Crystal; Space group; System; Method; Remark; Result; observed
wurtzite beryllium monosulfide; P6_3mc; under 10 GPa pressure; PBE; -; "lattice parameter a 3.335 Å; c-axis length 5.506 Å; density ρ 2.572 g/cm3; average nearest-neighbor distance 2.048 Å; minimum distance from S to its nearest neighbors 2.048 Å; longest S bond length in the first coordination shell 2.056 Å"; BeS (cubic, F-43m) at ambient pressure: density 2.37 g/cm³ (theoretical density)
CdSn4S2Te3; I4mm; in the PbSn4S2Te3 lattice; HSEsol; -; calculated band gap Eg 0.00 eV; -
Pd5InAs; P4/mmm; -; PBE; -; DOS near EF (about ±0.2 eV) 0.180 states/eV per atom; -
Sc3InN4; Pm-3m; ε_biax = -1.6% in the (001) plane; WC; -; "E_strained − E_unstrained 8.200 meV atom⁻¹; average of the two in-plane principal stresses (tension taken as positive) -7.177 GPa"; -
W2MoGe3Si3; I4mm; -; PBEsol; -; formation enthalpy -0.29 eV per atom; -
IrNi3Si8; P4/mmm; -; MACE-MPA-0 (machine-learned potential); -; "stiffness matrix element C44 53.98 GPa; VRH Poisson's ratio 0.376; longitudinal acoustic velocity (polycrystalline average) 6.267 km s⁻¹; transverse acoustic velocity vT in polycrystalline form 2.797 km s⁻¹; elastic Debye temperature θD 389.9 K"; -
MnFe4Pt2Co3; Pm; -; PET-OMat-S (machine-learned potential); -; lowest zone-center optical phonon frequency (negative if imaginary) 75.67 1/cm; -
PbVCSn; Pmm2; -; revPBE; -; "DOS near EF (about ±0.2 eV) 0.618 states/eV per atom; mean Fermi velocity ⟨vF⟩ 2.780 10⁵ m/s"; -
tetragonal tungsten silicide; I4/mmm; -; PW91; -; DOS near EF (about ±0.2 eV) 0.089 states/eV per atom; -
ScBiSb2Se6; -; 2D slab; HSE06; doubtful; ionization potential 6.20 eV; -
Ga5Al3As4Sb4; Cm; -; SevenNet-l3i5 (machine-learned potential); -; "G_Hill 22.68 GPa; Young's modulus E in the Hill approximation 59.06 GPa"; -
InAlSb2; P3m1; -; RPBE+D3; doubtful: it includes the strain energy of another functional's geometry; formation enthalpy -0.13 eV per atom; -
caesium silver indium chloride double perovskite; Fm-3m; ε_biax = +1.5% in the (001) plane; PW91; -; calculated band gap Eg 0.82 eV; -
BN (boron nitride); P-6m2; -; vdW-DF-cx; -; "G_Hill 102.2 GPa; Young's modulus E in the Hill approximation 250.5 GPa; stiffness matrix element C11 923.9 GPa; stiffness matrix element C12 225.6 GPa; stiffness matrix element C13 -1.81 GPa"; "BN (cubic (c-BN), F-43m): shear modulus 405 GPa; BN (hexagonal, P63/mmc): Young's modulus 85.5 GPa (ceramic, 298 K, hot-pressed, parallel to pressing direction)"
AgNiPdSn; P3m1; -; PBE; doubtful; DOS near EF (about ±0.2 eV) 0.630 states/eV per atom; -
BaPbZr2O6; Amm2; under biaxial strain of -3% in the (100) plane, other dimensions fixed; GLLB-SC; -; calculated band gap Eg 6.22 eV; -
bcc columbium; -; under 5 GPa pressure; PBEsol; -; "DOS near EF (about ±0.2 eV) 1.448 states/eV per atom; mean Fermi velocity ⟨vF⟩ 5.851 10⁵ m/s; m.p. 2821 K"; Nb (Im-3m) at ambient pressure: melting point 2468 °C, or 2741 K (annealed)
Zn2ClBr3; -; 2D slab; PBE; -; calculated band gap Eg 3.53 eV; -
gamma-copper monoiodide; F-43m; ε_biax = -2% in the (111) plane; PBE; -; "lattice parameter a 6.061 Å; density ρ 5.687 g/cm3; average nearest-neighbor distance 2.624 Å; minimum distance from I to its nearest neighbors 2.624 Å; longest I bond length in the first coordination shell 2.629 Å; perpendicular strain ε⊥ along the (111) normal 1.569 %"; "unstrained CuI (marshite, F-43m): density 5.6 g/cm³ (given as specific gravity); unstrained CuI (zincblende, F-43m): a = 6.08 Å (X-ray diffraction)"
FeSbTe4; P2/m; under +1.8% shear between [010] and [001]; rev-vdW-DF2; -; "DOS near EF (about ±0.2 eV) 0.576 states/eV per atom; E_strained − E_unstrained 1.001 meV atom⁻¹; τ_shear 0.663 GPa"; -
InNiPdSn; P3m1; on the lattice of AgNiPdSn; revPBE; -; "DOS near EF (about ±0.2 eV) 0.654 states/eV per atom; mean Fermi velocity ⟨vF⟩ 4.438 10⁵ m/s"; -
PbCaCd2O4; P4/mmm; -; SevenNet-0 (machine-learned potential); -; lowest zone-center optical phonon frequency (negative if imaginary) -177.5 1/cm; -
rock-salt AgF; Fm-3m; -1% biaxial strain in the (110) plane; PBEsol; -; volume per atom 14.5 Å3/atom; unstrained AgF (Fm-3m): volume 14.89 Å³/atom (diffraction)
Ge2HfTiO6; Amm2; -; PBEsol; -; volume per atom 12.9 Å3/atom; -